How well do first-principles methods describe Ba2GeSb4S10 (P42/mbc)?

### Volume
| source | value | notes |
|---|---|---|
| r²SCAN+rVV10 | 25.9 Å³/atom | calculated |
| expt. | 25.66 Å³/atom | 293 K, diffraction |